crystal; space group; system; functional; remark; result; expt.
monoclinic Sn2GeSb; No. 8; -; PBE+D3; without LO-TO splitting; ω_max(Γ) 151 cm⁻¹; -
Al2S2Se; -; 2D sheet; DFT-PBEsol; -; electron affinity χ 3.59 eV; -
sarcopside-type Ni3P2O8; -; -; DFT (r2SCAN); doubtful; directionally averaged hole effective mass (harmonic mean) 8.322 m_0; -
monoclinic Mg2CdCaS4; No. 8; -; DFT (r2SCAN); -; directionally averaged hole effective mass (harmonic mean) 1.629 m_0; -
NaCl-type LaSe; -; -; DFT (LDA); -; "elastic constant C44 15.99 GPa; Voigt-Reuss-Hill Poisson ratio ν_VRH 0.312; aggregate compressional wave velocity VP 4.404 km/s; polycrystalline transverse sound velocity 2.301 km/s; θD from elastic constants 256.4 K"; Debye temperature 231 K (NaCl type, calorimetric, from specific heat at helium temperatures)
cubic LaAlO3; Pm-3m; -1% biaxial strain in the (111) plane; GW (G0W0@PBE); -; theoretical band gap 4.81 eV; unstrained LaAlO3 (R-3c): band gap 5.6 eV (single crystal, optical measurement)
Hf2ZrNbO8; Pmm2; -; DFT-PBEsol; doubtful; density of states within about 0.4 eV of the Fermi energy 0.256 states/eV per atom; -
trigonal ZnGeN2; No. 156; -; revPBE+D3(BJ); -; theoretical band gap 0.00 eV; ZnGeN2 (Pna21): band gap 3.2 eV (powder, diffuse reflectance at room temperature)
Pb2SnTiO6; Fm-3m; -; SevenNet-l3i5 (machine-learned potential); -; E_f -1.83 eV per atom; -
rock-salt TaC; Fm-3m; -; DFT-PBEsol; -; "density of states within about 0.2 eV of the Fermi energy 0.313 states/eV per atom; avg. Fermi velocity vF 9.641 10⁵ m/s"; -
CsCl-type CoSi; No. 221; -; DFT (r2SCAN); -; average volume per atom 10.5 Å³/atom; -
monoclinic Ag2Cu3InSn2; No. 6; -2% biaxial strain in the (100) plane; vdW-DF-cx; -; density of states within about 0.2 eV of the Fermi energy 0.350 states/eV per atom; -